Relaxed structures from a DFT study of Rh on Sb's site in Sb2Se3 (Pnma)

They can include metastable forms and reference structures, such as a clean host or a free molecule. Learned potentials proposed many of the starting structures, and made any amorphous part.

A periodic cell (RhSb23Se36, charge -2), relaxed in r2SCAN+rVV10 with forces of up to 0.13 eV/Å left:
60
Lattice="0 0 -11.609 0 -11.9659 0 -12.0115 0 0" pbc="T T T"
Sb -4.157 -0.828 -11.354
Sb -4.155 -8.886 -11.188
Sb -4.278 -4.834 -11.035
Se -10.392 -9.067 -10.931
Se -10.471 -5.044 -10.904
Se -10.528 -1.118 -10.848
Se -6.733 -0.764 -10.797
Se -6.48 -8.945 -9.993
Se -6.67 -4.978 -10.018
Sb -11.671 -11.031 -9.565
Sb -11.625 -7.092 -9.606
Sb -11.776 -3.083 -9.58
Se -3.398 -11.068 -9.407
Se -3.36 -6.775 -9.278
Se -3.609 -2.835 -9.329
Se -9.503 -11.011 -8.007
Se -9.486 -7.017 -8.006
Sb -5.633 -6.995 -7.984
Se -9.577 -3.037 -8.006
Sb -5.546 -11.062 -7.772
Sb -5.697 -2.928 -7.57
Se -0.63 -9.012 -7.23
Se -0.633 -5.036 -7.191
Se -0.643 -1.014 -7.234
Se -4.414 -9.039 -6.557
Se -4.489 -4.865 -6.364
Se -4.445 -0.971 -6.251
Sb -10.219 -9.005 -6.204
Sb -10.221 -4.974 -6.16
Sb -10.266 -1.042 -6.193
Se -7.531 -10.955 -5.251
Sb -1.744 -10.997 -5.286
Se -7.57 -7.099 -5.251
Sb -1.713 -7.008 -5.336
Sb -1.76 -3.049 -5.325
Se -7.592 -3.067 -5.12
Se -11.358 -7.012 -4.267
Se -11.359 -3.021 -4.274
Se -11.36 -11.021 -4.233
Sb -6.332 -8.985 -3.954
Sb -6.441 -5.006 -3.831
Se -2.445 -8.99 -3.49
Se -2.476 -5.021 -3.505
Se -2.504 -1.03 -3.487
Sb -6.701 -0.758 -3.318
Se -8.322 -9.358 -2.212
Se -8.59 -5.203 -2.247
Se -8.97 -1.065 -2.052
Sb -0.255 -8.956 -1.959
Sb -0.311 -1.019 -1.973
Sb -0.299 -4.988 -1.922
Se -5.489 -3.091 -1.622
Se -5.008 -10.719 -1.403
Se -5.288 -7.01 -1.431
Rh -7.322 -11.349 -1.136
Se -1.418 -10.945 -0.589
Se -1.49 -6.977 -0.594
Se -1.534 -3.024 -0.591
Sb -7.677 -7.259 -0.477
Sb -7.815 -3.119 -0.439

A periodic cell (RhSb23Se36, charge -4), relaxed in r2SCAN+rVV10 with forces of up to 0.13 eV/Å left:
60
Lattice="0 0 -11.609 0 -11.9659 0 -12.0115 0 0" pbc="T T T"
Sb -4.623 -9.265 -11.354
Sb -4.589 -0.711 -11.339
Se -10.478 -8.977 -10.957
Se -10.495 -1.044 -10.953
Se -10.511 -5.007 -10.927
Sb -4.076 -4.95 -10.767
Se -6.504 -4.948 -9.859
Se -6.695 -0.958 -9.867
Se -6.684 -8.877 -9.823
Sb -11.663 -10.985 -9.635
Sb -11.71 -7 -9.588
Sb -11.746 -3.018 -9.598
Se -3.449 -10.944 -9.343
Se -3.307 -6.93 -9.142
Se -3.327 -2.971 -9.123
Se -9.496 -6.999 -8.071
Se -9.529 -2.968 -8.086
Se -9.503 -10.964 -8.046
Sb -5.55 -10.941 -7.792
Sb -5.544 -6.985 -7.793
Sb -5.563 -2.949 -7.749
Se -0.625 -8.976 -7.271
Se -0.586 -4.962 -7.296
Se -0.63 -0.96 -7.28
Se -4.408 -8.968 -6.321
Se -4.437 -0.917 -6.286
Sb -10.23 -8.96 -6.233
Sb -10.151 -4.976 -6.216
Se -4.538 -4.92 -6.171
Sb -10.241 -1.025 -6.245
Sb -1.719 -6.924 -5.395
Sb -1.727 -3.004 -5.411
Sb -1.728 -10.942 -5.333
Se -7.746 -6.957 -5.185
Se -7.752 -3.079 -5.217
Se -7.594 -10.952 -5.098
Se -11.321 -3.01 -4.357
Se -11.327 -10.951 -4.294
Se -11.326 -6.938 -4.348
Sb -6.536 -5.002 -3.933
Sb -6.319 -8.985 -3.772
Sb -6.332 -0.975 -3.778
Se -2.4 -8.881 -3.556
Se -2.452 -4.958 -3.555
Se -2.381 -1.048 -3.569
Se -4.845 -10.987 -2.587
Se -8.631 -4.958 -2.159
Sb -0.241 -8.896 -1.962
Sb -0.235 -0.961 -1.961
Sb -0.297 -4.938 -1.948
Se -8.177 -9.272 -1.825
Se -8.211 -0.685 -1.849
Se -5.342 -6.943 -1.403
Se -5.333 -2.989 -1.448
Rh -6.3 -10.992 -0.67
Se -1.487 -10.915 -0.675
Se -1.525 -6.927 -0.639
Se -1.523 -2.929 -0.644
Sb -7.703 -2.904 -0.457
Sb -7.712 -7.051 -0.421

A periodic cell (RhSb47Se72, charge -4), relaxed in r2SCAN+rVV10:
120
Lattice="0 11.9659 11.609 0 11.9659 -11.609 -12.0115 0 11.609" pbc="T T T"
Se -0.682 10.983 -7.283
Se -0.679 14.942 -7.284
Sb -1.764 8.97 -5.395
Sb -1.779 12.961 -5.326
Sb -6.421 10.949 -3.76
Se -2.519 6.993 -3.546
Se -2.506 10.957 -3.528
Se -2.502 14.971 -3.526
Se -8.585 10.953 -2.188
Sb -0.355 3.002 -1.973
Sb -0.361 6.964 -1.96
Sb -0.37 18.952 -1.957
Sb -0.336 10.962 -1.941
Sb -0.324 14.959 -1.936
Se -5.402 8.962 -1.473
Se -5.428 12.966 -1.459
Se -5.403 16.974 -1.47
Se -1.578 5.001 -0.631
Se -1.552 8.983 -0.613
Se -1.536 12.965 -0.622
Se -1.555 16.947 -0.612
Se -1.587 20.928 -0.636
Sb -7.767 8.881 -0.445
Sb -7.78 12.943 -0.363
Sb -4.323 10.922 0.477
Sb -4.333 15.006 0.468
Sb -4.23 6.9 0.625
Se -10.545 10.964 0.645
Sb -4.235 19.016 0.615
Se -6.697 10.972 1.519
Se -6.703 14.958 1.517
Se -6.632 7.001 1.608
Se -6.635 18.942 1.6
Sb -11.728 12.967 1.969
Se -3.507 9.032 2.328
Se -3.51 12.966 2.256
Se -3.512 16.897 2.319
Se -3.399 5.065 2.372
Se -3.399 20.857 2.359
Se -9.547 8.995 3.536
Se -9.547 12.962 3.53
Se -9.541 16.922 3.53
Sb -5.619 4.933 3.717
Sb -5.611 20.999 3.719
Sb -5.651 12.976 3.843
Sb -5.705 8.973 3.944
Sb -5.707 16.972 3.939
Se -0.657 6.954 4.285
Se -0.638 10.97 4.326
Se -0.641 14.948 4.334
Se -0.644 18.982 4.296
Se -4.475 3.017 5.233
Se -4.492 11.029 5.249
Se -4.477 22.923 5.235
Se -4.52 7.088 5.304
Se -4.498 14.918 5.254
Se -4.518 18.861 5.308
Sb -10.236 7.035 5.396
Sb -10.295 10.982 5.362
Sb -10.296 14.943 5.367
Sb -10.251 18.89 5.363
Sb -1.768 4.974 6.219
Sb -1.746 8.925 6.232
Se -7.747 8.794 6.321
Sb -1.747 12.958 6.259
Sb -1.74 16.995 6.251
Se -7.735 17.121 6.318
Se -7.59 0.997 6.491
Se -7.602 4.938 6.457
Se -7.642 12.942 6.457
Se -7.61 20.975 6.473
Se -11.358 5.02 7.308
Se -11.379 8.984 7.271
Se -11.38 12.965 7.303
Se -11.382 16.95 7.265
Sb -6.457 6.993 7.7
Sb -6.458 18.908 7.718
Sb -6.409 2.987 7.846
Sb -6.388 10.983 7.825
Sb -6.398 14.902 7.822
Se -2.486 10.892 8.022
Se -2.491 15.023 8.033
Se -2.52 6.968 8.053
Se -4.923 12.955 9.002
Se -8.576 3.011 9.418
Se -8.592 7.042 9.391
Se -8.589 18.879 9.403
Sb -0.353 10.941 9.637
Se -8.265 11.255 9.698
Se -8.262 14.623 9.726
Se -5.361 8.986 10.176
Se -5.37 16.935 10.166
Rh -6.254 12.943 10.973
Se -1.579 12.959 10.951
Sb -7.773 5.055 11.157
Sb -7.751 9.107 11.167
Sb -7.754 16.788 11.172
Sb -4.535 11.256 11.888
Sb -4.552 14.642 11.886
Se -10.493 14.97 12.25
Se -10.536 2.993 12.25
Se -10.514 6.972 12.273
Se -10.484 10.958 12.252
Se -10.524 18.952 12.279
Se -6.679 10.952 13.317
Se -6.681 14.99 13.334
Sb -11.738 5.01 13.621
Sb -11.681 8.991 13.619
Sb -11.634 12.962 13.623
Sb -11.684 16.942 13.627
Sb -11.746 20.924 13.63
Se -3.471 12.969 13.89
Se -9.493 8.984 15.166
Se -9.483 12.963 15.199
Se -9.497 16.944 15.174
Sb -5.591 12.965 15.425
Sb -10.263 10.938 16.997
Sb -10.261 14.973 16.989
Se -11.357 8.944 18.905
Se -11.382 12.963 18.942

A periodic cell (RhSb23Se36, charge -4), relaxed in r2SCAN+rVV10 with forces of up to 0.16 eV/Å left:
60
Lattice="0 0 -11.609 0 -11.9659 0 -12.0115 0 0" pbc="T T T"
Sb -4.174 -0.929 -11.218
Sb -4.275 -9.021 -11.148
Sb -4.289 -4.907 -11.057
Se -10.465 -9.037 -10.932
Se -10.467 -5.049 -10.925
Se -10.529 -1.051 -10.919
Se -6.531 -8.981 -9.899
Se -6.596 -4.98 -9.928
Se -6.413 -0.968 -9.857
Sb -11.748 -11.007 -9.627
Sb -11.7 -7.036 -9.64
Sb -11.759 -3.065 -9.633
Se -3.282 -10.953 -9.313
Se -3.335 -6.906 -9.3
Se -3.33 -3.041 -9.254
Se -9.575 -11 -8.035
Se -9.536 -7.015 -8.03
Se -9.583 -3.012 -8.038
Sb -5.563 -6.966 -7.916
Sb -5.455 -10.941 -7.765
Sb -5.539 -3.024 -7.757
Se -0.674 -5.004 -7.257
Se -0.708 -1.009 -7.269
Se -0.69 -8.988 -7.25
Se -4.379 -8.952 -6.355
Se -4.44 -4.998 -6.282
Se -4.464 -1.006 -6.291
Sb -10.288 -9.005 -6.234
Sb -10.238 -4.955 -6.211
Sb -10.339 -1.02 -6.197
Sb -1.86 -10.954 -5.361
Se -7.567 -10.881 -5.351
Sb -1.785 -6.963 -5.362
Sb -1.861 -3.03 -5.407
Se -7.675 -3.28 -5.307
Se -7.558 -7.111 -5.214
Se -11.457 -11.001 -4.312
Se -11.401 -7.001 -4.277
Se -11.45 -3.016 -4.342
Sb -6.468 -9.045 -3.805
Sb -6.558 -5.064 -3.805
Sb -6.778 -0.862 -3.619
Se -2.493 -8.974 -3.511
Se -2.494 -4.989 -3.515
Se -2.556 -1.016 -3.545
Se -9.214 -1.04 -2.665
Se -8.624 -5.16 -2.175
Se -8.512 -9.235 -2.123
Sb -0.278 -8.939 -2.014
Sb -0.277 -4.981 -2.002
Sb -0.36 -0.987 -2.032
Rh -7.532 -11.549 -1.496
Se -5.342 -7.03 -1.442
Se -5.332 -2.904 -1.419
Se -5.197 -10.968 -1.273
Se -1.476 -10.935 -0.632
Se -1.494 -6.959 -0.646
Se -1.501 -3.008 -0.63
Sb -7.762 -7.098 -0.526
Sb -7.664 -1.987 -0.49

A periodic cell (RhSb47Se72, charge -4), relaxed in r2SCAN+rVV10:
120
Lattice="0 11.9659 11.609 0 11.9659 -11.609 -12.0115 0 11.609" pbc="T T T"
Se -0.634 10.948 -7.273
Se -0.581 14.928 -7.275
Se -4.415 10.952 -6.312
Sb -1.799 9.032 -5.264
Sb -1.682 12.931 -5.268
Sb -6.209 11.064 -4.018
Se -2.403 14.927 -3.48
Se -2.585 7.083 -3.437
Se -2.403 11.02 -3.434
Se -8.475 11.069 -2.273
Sb -0.37 2.988 -1.994
Sb -0.343 6.991 -2.019
Sb -0.123 14.856 -2.036
Sb -0.203 18.867 -1.805
Sb -0.167 10.963 -1.743
Se -5.381 9.017 -1.473
Se -5.343 13.044 -1.446
Se -1.497 5.024 -0.589
Se -1.439 13.033 -0.597
Se -1.351 16.809 -0.587
Se -1.494 20.856 -0.587
Sb -7.797 8.998 -0.484
Se -1.53 9.044 -0.544
Sb -7.755 12.963 -0.465
Sb -4.284 15.063 0.39
Sb -4.326 19.192 0.432
Sb -4.368 7.006 0.463
Sb -4.273 10.974 0.491
Se -10.485 10.893 0.67
Se -6.764 6.926 1.422
Se -6.664 11.013 1.501
Se -6.605 15.064 1.539
Sb -11.669 12.92 2.017
Se -3.661 21.243 2.14
Se -3.676 4.854 2.171
Se -3.429 13.021 2.192
Se -3.463 17.138 2.172
Se -3.541 8.94 2.273
Se -9.462 12.914 3.541
Se -9.48 16.965 3.545
Se -9.522 8.884 3.575
Sb -5.606 13.057 3.739
Sb -5.636 17.087 3.689
Sb -5.798 4.575 3.901
Sb -5.641 8.977 4.003
Sb -5.705 21.128 3.961
Se -0.654 6.948 4.381
Se -0.73 10.998 4.393
Se -0.723 18.945 4.446
Se -0.686 15.006 4.551
Se -4.39 15.094 5.02
Se -4.427 11.063 5.142
Se -4.468 19.104 5.098
Sb -10.249 10.939 5.333
Sb -10.245 18.942 5.349
Se -4.282 3.029 5.395
Sb -10.352 7.043 5.44
Se -4.403 7.2 5.38
Sb -10.213 14.943 5.381
Sb -1.675 4.958 6.328
Sb -1.765 8.864 6.256
Sb -1.785 12.823 6.343
Se -7.431 13.058 6.34
Sb -1.792 16.954 6.346
Se -7.516 1.125 6.424
Se -7.541 4.961 6.415
Se -7.495 17.066 6.402
Se -7.554 21.125 6.372
Se -7.597 9.033 6.456
Se -11.351 8.986 7.341
Se -11.261 12.939 7.3
Se -11.256 16.92 7.298
Se -11.46 5.043 7.489
Sb -6.341 7.057 7.705
Sb -6.17 15.065 7.66
Sb -6.309 11.092 7.811
Sb -6.361 19.048 7.804
Sb -6.376 3.067 7.898
Se -2.401 6.906 8.143
Se -2.538 10.879 8.136
Se -2.57 14.957 8.147
Se -8.324 14.936 9.182
Se -8.582 19.112 9.231
Se -8.578 7.022 9.286
Se -8.563 3.05 9.385
Se -8.5 11.316 9.363
Sb -0.303 10.934 9.618
Se -5.389 13.03 9.824
Se -5.407 17.127 9.907
Se -5.423 9.094 10.029
Se -5.374 5.087 10.099
Rh -7.628 13.189 10.852
Se -1.484 12.903 11.021
Sb -7.8 16.965 11.01
Sb -7.773 5.2 11.123
Sb -7.881 9.311 11.097
Se -9.863 14.219 11.618
Sb -4.385 11.193 11.81
Sb -4.204 15.031 11.81
Se -10.438 10.769 12.215
Se -10.461 2.955 12.276
Se -10.463 6.928 12.259
Se -10.507 18.8 12.315
Se -6.761 14.843 12.471
Se -6.916 11.45 12.606
Se -6.711 7.139 13.06
Sb -11.523 13.495 13.444
Sb -11.719 8.947 13.487
Sb -11.664 4.944 13.578
Sb -11.689 20.811 13.55
Se -3.677 13.167 13.723
Sb -11.871 16.603 13.808
Se -9.558 9.015 15.178
Se -9.5 13.105 15.212
Se -9.59 16.871 15.164
Sb -5.826 13.543 15.44
Sb -10.352 10.911 17.011
Sb -10.195 14.973 16.993
Se -11.323 8.971 18.899
Se -11.431 12.933 19.035

A periodic cell (RhSb23Se36, charge +1, atomic moments summing to 0.7 μB), relaxed in r2SCAN+rVV10 with forces of up to 0.11 eV/Å left:
60
Lattice="0 0 -11.609 0 -11.9659 0 -12.0115 0 0" pbc="T T T"
Sb -4.219 -9.009 -11.307
Sb -4.204 -0.984 -11.292
Sb -4.298 -5.01 -11.127
Se -10.449 -9.017 -10.976
Se -10.48 -5.019 -10.984
Se -10.448 -1.019 -10.975
Se -6.736 -9.214 -10.436
Se -6.722 -0.786 -10.434
Se -6.692 -5.003 -10.093
Sb -11.639 -10.985 -9.607
Sb -11.661 -7.005 -9.644
Sb -11.651 -2.994 -9.64
Se -3.503 -10.983 -9.423
Se -3.595 -7.062 -9.375
Se -3.584 -2.961 -9.364
Se -9.491 -10.965 -8.027
Se -9.517 -6.975 -8.039
Se -9.507 -2.984 -8.039
Sb -5.637 -10.972 -7.807
Sb -5.726 -6.997 -7.759
Sb -5.726 -2.989 -7.769
Se -0.651 -8.955 -7.283
Se -0.655 -4.965 -7.293
Se -0.651 -0.981 -7.277
Se -4.471 -8.974 -6.469
Se -4.561 -4.977 -6.47
Se -4.47 -0.985 -6.472
Sb -10.281 -8.962 -6.235
Sb -10.285 -4.976 -6.248
Sb -10.28 -0.989 -6.234
Sb -1.726 -10.947 -5.361
Sb -1.754 -6.949 -5.356
Sb -1.747 -2.967 -5.353
Se -7.54 -11.001 -5.118
Se -7.591 -7.075 -5.076
Se -7.595 -2.959 -5.081
Se -11.369 -10.956 -4.288
Se -11.39 -6.964 -4.312
Se -11.382 -2.984 -4.304
Sb -6.305 -9.033 -3.79
Sb -6.421 -5.008 -3.775
Sb -6.316 -1.009 -3.792
Se -2.496 -8.948 -3.549
Se -2.535 -4.955 -3.549
Se -2.499 -0.969 -3.542
Se -8.581 -5.004 -2.243
Se -8.358 -9.255 -2.035
Sb -0.338 -8.925 -1.977
Sb -0.374 -4.947 -1.968
Sb -0.331 -0.958 -1.979
Se -8.359 -0.76 -2.018
Se -5.325 -10.989 -1.499
Se -5.35 -6.968 -1.515
Se -5.35 -3.038 -1.537
Se -1.51 -10.909 -0.621
Se -1.546 -6.928 -0.604
Se -1.536 -2.926 -0.607
Rh -7.464 -10.989 -0.454
Sb -7.733 -7.058 -0.454
Sb -7.713 -2.959 -0.447

A periodic cell (RhSb23Se36, charge +2), relaxed in HSE06:
60
Lattice="0 0 -11.609 0 -11.9659 0 -12.0115 0 0" pbc="T T T"
Sb -4.236 -9.233 -11.378
Sb -4.208 -1.154 -11.424
Sb -4.308 -5.173 -11.128
Se -10.541 -8.781 -10.943
Se -10.586 -4.946 -10.904
Se -9.588 -0.276 -10.884
Se -6.645 -9.374 -10.33
Se -6.55 -1 -10.332
Se -6.635 -5.127 -10.002
Sb -11.829 -6.89 -9.683
Sb -11.63 -10.728 -9.604
Se -3.455 -11.136 -9.473
Se -3.59 -7.161 -9.403
Se -3.525 -3.092 -9.413
Sb -11.662 -3.089 -9.332
Se -9.502 -10.942 -8.084
Se -9.597 -6.871 -8.101
Sb -5.599 -11.021 -7.998
Se -9.433 -2.846 -8.039
Sb -5.656 -3.251 -7.927
Sb -5.64 -7.148 -7.779
Se -0.56 -4.735 -7.45
Se -0.662 -8.94 -7.419
Se -0.685 -0.878 -7.251
Se -4.495 -1.124 -6.51
Se -4.529 -9.13 -6.446
Se -4.617 -5.136 -6.421
Sb -10.326 -8.76 -6.302
Sb -10.201 -4.902 -6.33
Sb -10.319 -0.846 -6.209
Sb -1.709 -10.802 -5.481
Sb -1.744 -2.796 -5.354
Sb -1.863 -6.881 -5.228
Se -7.636 -11.268 -4.952
Se -7.676 -7.258 -4.978
Se -7.648 -3.113 -5.036
Se -11.379 -6.859 -4.545
Se -11.399 -10.831 -4.352
Se -11.399 -2.9 -4.316
Sb -6.023 -1.217 -4.313
Sb -6.443 -9.233 -3.658
Sb -6.537 -5.188 -3.704
Se -2.493 -8.839 -3.563
Se -2.524 -0.859 -3.628
Se -2.483 -4.908 -3.545
Sb -0.349 -0.887 -2.206
Se -8.625 -5.158 -2.118
Sb -0.346 -8.823 -1.931
Sb -0.329 -4.858 -1.939
Se -8.394 -9.453 -1.843
Se -5.419 -7.131 -1.46
Se -5.496 -3.122 -1.472
Se -8.888 -0.848 -1.478
Se -5.379 -11.129 -1.433
Se -1.466 -10.843 -0.723
Se -1.418 -2.848 -0.698
Se -1.569 -6.837 -0.616
Sb -7.769 -7.249 -0.396
Sb -7.765 -3.185 -0.269
Rh -7.486 -11.181 -0.23

A periodic cell (RhSb23Se36, charge +1, net moment 1 μB), relaxed in HSE06:
60
Lattice="0 0 -11.609 0 -11.9659 0 -12.0115 0 0" pbc="T T T"
Sb -4.217 -8.971 -11.313
Sb -4.228 -0.938 -11.326
Sb -4.308 -4.953 -11.143
Se -10.45 -9.036 -10.962
Se -10.483 -5.048 -10.964
Se -10.476 -1.065 -10.951
Se -6.712 -9.16 -10.46
Se -6.7 -0.734 -10.437
Se -6.677 -4.995 -10.111
Sb -11.604 -11.017 -9.598
Sb -11.618 -7.041 -9.627
Sb -11.637 -3.045 -9.614
Se -3.536 -10.935 -9.455
Se -3.606 -7.024 -9.403
Se -3.635 -2.929 -9.4
Se -9.508 -10.998 -7.997
Se -9.521 -7.012 -8.009
Se -9.532 -3.026 -8.011
Sb -5.619 -10.933 -7.819
Sb -5.687 -6.968 -7.786
Sb -5.715 -2.96 -7.767
Se -0.635 -8.992 -7.265
Se -0.642 -5.006 -7.272
Se -0.637 -1.012 -7.271
Se -4.482 -8.947 -6.472
Se -4.576 -4.953 -6.48
Se -4.484 -0.955 -6.505
Sb -10.295 -9.005 -6.226
Sb -10.3 -5.023 -6.239
Sb -10.296 -1.04 -6.227
Sb -1.713 -10.968 -5.368
Sb -1.734 -6.982 -5.36
Sb -1.73 -2.994 -5.36
Se -7.542 -10.966 -5.089
Se -7.594 -2.925 -5.066
Se -7.59 -7.029 -5.045
Se -11.385 -10.988 -4.305
Se -11.4 -6.994 -4.317
Se -11.393 -3.015 -4.324
Sb -6.325 -8.991 -3.778
Sb -6.443 -4.982 -3.763
Sb -6.345 -0.972 -3.781
Se -2.489 -8.978 -3.571
Se -2.516 -4.989 -3.578
Se -2.494 -0.999 -3.574
Se -8.561 -4.941 -2.213
Se -8.323 -9.216 -2.009
Sb -0.37 -8.956 -2.001
Sb -0.407 -4.973 -1.981
Sb -0.38 -0.992 -1.99
Se -8.324 -0.728 -1.984
Se -5.33 -10.95 -1.49
Se -5.351 -6.935 -1.538
Se -5.357 -2.994 -1.496
Se -1.506 -10.948 -0.638
Se -1.532 -6.968 -0.625
Se -1.545 -2.969 -0.622
Sb -7.683 -7.01 -0.457
Rh -7.451 -10.938 -0.439
Sb -7.704 -2.906 -0.432

A periodic cell (RhSb23Se36), relaxed in HSE06:
60
Lattice="0 0 -11.609 0 -11.9659 0 -12.0115 0 0" pbc="T T T"
Sb -4.218 -9 -11.34
Sb -4.221 -0.948 -11.315
Sb -4.32 -4.965 -11.165
Se -10.46 -9.011 -10.947
Se -10.498 -5.022 -10.949
Se -10.483 -1.041 -10.94
Se -6.679 -9.196 -10.443
Se -6.675 -0.758 -10.426
Se -6.647 -4.999 -10.082
Sb -11.622 -11 -9.593
Sb -11.64 -7.02 -9.623
Sb -11.659 -3.026 -9.612
Se -3.498 -10.953 -9.467
Se -3.569 -7.049 -9.433
Se -3.597 -2.924 -9.412
Se -9.514 -10.981 -8.004
Se -9.532 -6.991 -8.018
Se -9.543 -3.009 -8.019
Sb -5.58 -10.944 -7.811
Sb -5.641 -6.977 -7.833
Sb -5.674 -2.97 -7.794
Se -0.634 -8.973 -7.262
Se -0.642 -4.986 -7.266
Se -0.635 -0.991 -7.268
Se -4.457 -8.952 -6.464
Se -4.571 -4.969 -6.486
Se -4.466 -0.973 -6.478
Sb -10.285 -8.987 -6.23
Sb -10.295 -5.004 -6.237
Sb -10.288 -1.023 -6.227
Sb -1.714 -10.946 -5.369
Sb -1.738 -6.962 -5.36
Sb -1.737 -2.967 -5.358
Se -7.506 -10.994 -5.144
Se -7.601 -7.069 -5.068
Se -7.602 -2.93 -5.086
Se -11.378 -10.969 -4.312
Se -11.397 -6.971 -4.324
Se -11.391 -2.999 -4.331
Sb -6.363 -9.021 -3.773
Sb -6.368 -0.996 -3.775
Sb -6.522 -5.005 -3.733
Se -2.473 -8.963 -3.567
Se -2.509 -4.968 -3.576
Se -2.476 -0.977 -3.567
Se -8.605 -4.966 -2.194
Se -8.342 -9.25 -2.001
Sb -0.345 -8.931 -2.006
Sb -0.386 -4.952 -1.991
Sb -0.352 -0.97 -1.992
Se -8.343 -0.743 -1.987
Se -5.336 -10.973 -1.489
Se -5.409 -6.948 -1.496
Se -5.404 -3.019 -1.476
Se -1.483 -10.926 -0.651
Se -1.523 -6.949 -0.645
Se -1.532 -2.948 -0.643
Rh -7.448 -10.971 -0.429
Sb -7.752 -7.083 -0.41
Sb -7.753 -2.909 -0.405

A periodic cell (RhSb23Se36, charge -1, net moment 1 μB), relaxed in HSE06:
60
Lattice="0 0 -11.609 0 -11.9659 0 -12.0115 0 0" pbc="T T T"
Sb -4.254 -9.036 -11.435
Sb -4.251 -0.89 -11.407
Sb -4.29 -4.952 -11.103
Se -10.448 -8.999 -10.927
Se -10.495 -5.037 -10.936
Se -10.469 -1.081 -10.922
Se -6.673 -9.187 -10.456
Se -6.67 -0.745 -10.451
Se -6.629 -4.986 -10.055
Sb -11.602 -11.013 -9.604
Sb -11.659 -7.029 -9.619
Sb -11.676 -3.04 -9.617
Se -3.496 -10.943 -9.512
Se -3.524 -7.014 -9.43
Se -3.557 -2.922 -9.411
Se -9.497 -10.993 -8.005
Se -9.537 -7.001 -8.02
Se -9.549 -3.024 -8.021
Sb -5.594 -6.954 -7.857
Sb -5.545 -10.932 -7.832
Sb -5.627 -2.96 -7.812
Se -0.625 -8.992 -7.255
Se -0.625 -0.997 -7.261
Se -0.63 -4.997 -7.249
Se -4.435 -8.954 -6.47
Se -4.566 -4.949 -6.454
Se -4.445 -0.951 -6.475
Sb -10.269 -8.997 -6.233
Sb -10.275 -5.019 -6.229
Sb -10.269 -1.04 -6.236
Sb -1.714 -10.96 -5.351
Sb -1.722 -6.979 -5.357
Sb -1.716 -2.979 -5.364
Se -7.521 -10.984 -5.139
Se -7.597 -7.059 -5.1
Se -7.599 -2.927 -5.109
Se -11.37 -10.979 -4.305
Se -11.376 -6.989 -4.328
Se -11.371 -3.009 -4.332
Sb -6.415 -9.01 -3.732
Sb -6.548 -4.999 -3.747
Sb -6.427 -0.986 -3.731
Se -2.45 -8.965 -3.557
Se -2.483 -4.979 -3.574
Se -2.451 -0.997 -3.558
Se -8.618 -4.958 -2.195
Se -8.399 -9.218 -2.003
Sb -0.316 -8.938 -2.004
Sb -0.358 -4.963 -1.99
Sb -0.317 -0.985 -2.004
Se -8.405 -0.746 -1.988
Se -5.117 -10.952 -1.612
Se -5.419 -6.941 -1.514
Se -5.411 -3.01 -1.5
Se -1.508 -6.952 -0.65
Se -1.511 -2.964 -0.65
Se -1.414 -10.94 -0.63
Rh -7.452 -10.959 -0.466
Sb -7.751 -7.097 -0.413
Sb -7.746 -2.866 -0.41

A periodic cell (RhSb23Se36, charge -2), relaxed in HSE06:
60
Lattice="0 0 -11.609 0 -11.9659 0 -12.0115 0 0" pbc="T T T"
Se -9.801 -9.75 -11.491
Sb -4.262 -8.796 -11.365
Sb -4.331 -0.699 -11.431
Sb -4.379 -4.716 -11.176
Se -10.471 -1.4 -10.982
Se -10.563 -5.375 -10.829
Se -6.708 -8.977 -10.483
Se -6.813 -0.498 -10.516
Se -6.703 -4.813 -10.065
Sb -11.481 -10.523 -9.748
Sb -11.69 -3.278 -9.735
Se -3.542 -10.786 -9.515
Se -3.581 -6.836 -9.465
Sb -11.889 -7.397 -9.391
Se -3.657 -2.724 -9.43
Se -9.675 -7.164 -7.963
Se -9.616 -3.116 -7.966
Se -9.535 -10.942 -7.919
Sb -5.663 -6.774 -7.894
Sb -5.584 -10.765 -7.81
Sb -5.69 -2.797 -7.807
Se -0.728 -1.066 -7.16
Se -0.735 -5.061 -7.096
Se -0.692 -9.056 -7.003
Se -4.416 -8.769 -6.543
Se -4.59 -4.789 -6.497
Se -4.459 -0.799 -6.481
Sb -10.362 -5.071 -6.167
Sb -10.359 -1.118 -6.242
Sb -10.276 -9.085 -6.105
Sb -1.735 -3.102 -5.264
Sb -1.751 -11.201 -5.183
Se -7.421 -10.788 -5.152
Sb -1.762 -7.097 -5.216
Se -7.54 -6.889 -5.147
Se -7.621 -2.742 -5.073
Se -11.393 -11.098 -4.157
Se -11.369 -3.075 -4.25
Se -11.431 -7.014 -4.137
Sb -6.217 -8.79 -3.871
Sb -6.558 -4.81 -3.731
Sb -6.361 -0.825 -3.735
Se -2.494 -9.071 -3.44
Se -2.512 -5.029 -3.414
Se -2.461 -1.107 -3.376
Se -8.269 -8.944 -2.223
Se -8.672 -4.838 -2.246
Se -8.428 -0.514 -2.063
Sb -0.293 -9.08 -2.028
Sb -0.354 -5.084 -1.878
Sb -0.253 -1.087 -1.765
Se -5.295 -10.787 -1.576
Se -5.391 -6.728 -1.533
Se -5.432 -2.825 -1.534
Rh -7.539 -10.671 -0.559
Se -1.454 -7.107 -0.566
Se -1.426 -10.977 -0.528
Sb -7.781 -6.853 -0.508
Se -1.552 -3.067 -0.516
Sb -7.851 -2.595 -0.411
